Computed values

crystal & space group & system & theory & remark & result & measured \\
\hline
HfFeGe & P63/mmc & - & MGGAC & - & density of states within about 0.2 eV of the Fermi level 0.899 states/eV per atom; spin polarisation near the Fermi level -55.07 %; largest spin moment on one atom 2.604 μB & - \\
Ti2MnIn & P4/mmm & pressure: 2 GPa & DFT (PBEsol) & - & density of states within about 0.2 eV of the Fermi level 0.482 states/eV per atom; mean Fermi velocity 2.528 10⁵ m/s & - \\
Ba2CuO3 & Immm & +2.4% uniaxial deformation along [010] & r2SCAN meta-GGA & - & density of states within about 0.2 eV of the Fermi level 0.117 states/eV per atom; energy relative to the unstrained cell 3.278 meV/atom; uniaxial stress, positive in tension 2.727 GPa & - \\
6R-tantalum(IV) sulfide & R3m & - & DFT-LDA & - & density of states within about 0.2 eV of the Fermi level 0.576 states/eV per atom & - \\
InGaBi2 & Pmm2 & - & HSE06 hybrid DFT & - & density of states within about 0.2 eV of the Fermi level 0.346 states/eV per atom; mean Fermi velocity 12.83 10⁵ m/s & - \\
epsilon1-tricopper germanide & Pmmn & (001) in-plane biaxial strain of +1% & DFT (PBEsol) & - & density of states within about 0.2 eV of the Fermi level 0.268 states/eV per atom; energy relative to the unstrained cell 1.219 meV/atom; mean in-plane stress, positive in tension 1.800 GPa & - \\
HfPt3Zn2 & P4/mmm & lattice parameters set to VPt3Zn2 values & WC & - & density of states within about 0.2 eV of the Fermi level 0.361 states/eV per atom & - \\
CoPt2Zn & P4mm & - & mBEEF & - & density of states within about 0.2 eV of the Fermi level 0.448 states/eV per atom; mean Fermi velocity 5.816 10⁵ m/s; spin polarisation near the Fermi level -19.55 %; largest spin moment on one atom 1.951 μB & - \\
In3Sb2As & I4/mmm & - & MS-PBEl & - & density of states within about 0.2 eV of the Fermi level 0.558 states/eV per atom & - \\
HfTiBr6 & Fm-3m & - & DFT-LDA & not the ground state & density of states within about 0.2 eV of the Fermi level 0.668 states/eV per atom; spin polarisation near the Fermi level 77.00 %; largest spin moment on one atom 1.238 μB & - \\
Ni5In2Bi & I4/mmm & - & AM05 & - & density of states within about 0.2 eV of the Fermi level 0.720 states/eV per atom & - \\
L10 AuCu & - & +0.8% uniaxial deformation along [110] & rev-vdW-DF2 & - & density of states within about 0.2 eV of the Fermi level 0.306 states/eV per atom; energy relative to the unstrained cell 0.306 meV/atom; uniaxial stress, positive in tension 0.454 GPa & - \\
Ti3NbCo2 & P4/mmm & - & r2SCAN meta-GGA & - & density of states within about 0.2 eV of the Fermi level 0.953 states/eV per atom; shear modulus (Hill average) 54.74 GPa; Young's modulus (Hill average) 148.4 GPa; elastic constant C11 254.2 GPa; elastic constant C12 144.6 GPa; elastic constant C13 137.7 GPa & - \\
Ta3Ir2PdGaAlIn & Pm & -1.5% uniaxial deformation along [001] & OFR2 & - & density of states within about 0.2 eV of the Fermi level 0.463 states/eV per atom & - \\
WTi2S6 & C2/m & - & HLE17 & - & density of states within about 0.2 eV of the Fermi level 0.557 states/eV per atom & - \\
NiMo2Si2 & C2/m & -1% uniaxial deformation along [001] & OFR2 & - & density of states within about 0.2 eV of the Fermi level 0.496 states/eV per atom & - \\
Pt3Cu4 & R3m & - & DFT (PBEsol) & - & density of states within about 0.2 eV of the Fermi level 0.502 states/eV per atom & - \\
IrCo2Cu2Al & Imm2 & - & vdW-DF & - & density of states within about 0.2 eV of the Fermi level 1.015 states/eV per atom; spin polarisation near the Fermi level -46.28 %; largest spin moment on one atom 1.357 μB & - \\
Y5PAs4 & Immm & (001) in-plane biaxial strain of +2.4% & HSE06 hybrid DFT & - & density of states within about 0.2 eV of the Fermi level 0.050 states/eV per atom & - \\
Ti2Nb3Ru5 & P4/mmm & at 10 GPa & HSE06 hybrid DFT & - & density of states within about 0.2 eV of the Fermi level 0.647 states/eV per atom & - \\
B2 TiRu & - & - & r2SCAN meta-GGA & - & density of states within about 0.2 eV of the Fermi level 0.232 states/eV per atom; mean Fermi velocity 6.952 10⁵ m/s; shear modulus (Hill average) 119.0 GPa; Young's modulus (Hill average) 304.7 GPa; elastic constant C11 456.1 GPa; elastic constant C12 118.3 GPa & - \\
MnTe2 (manganese ditelluride) & Cmce & - & DFT-LDA & - & density of states within about 0.2 eV of the Fermi level 0.696 states/eV per atom; spin polarisation near the Fermi level -45.01 %; largest spin moment on one atom 2.282 μB & MnTe2 (Pa-3): ordered moment = 4.28 μB (for Mn, 4 K, neutron diffraction) \\
W2Co3PtNi2 & Pmm2 & -0.75% uniaxial deformation along [001] & r2SCAN meta-GGA & - & density of states within about 0.2 eV of the Fermi level 0.731 states/eV per atom; energy relative to the unstrained cell 0.609 meV/atom; uniaxial stress, positive in tension -2.018 GPa & - \\
ZrMoSnS6 & Cm & - & r2SCAN+D3(BJ) & doubtful & density of states within about 0.2 eV of the Fermi level 0.386 states/eV per atom & - \\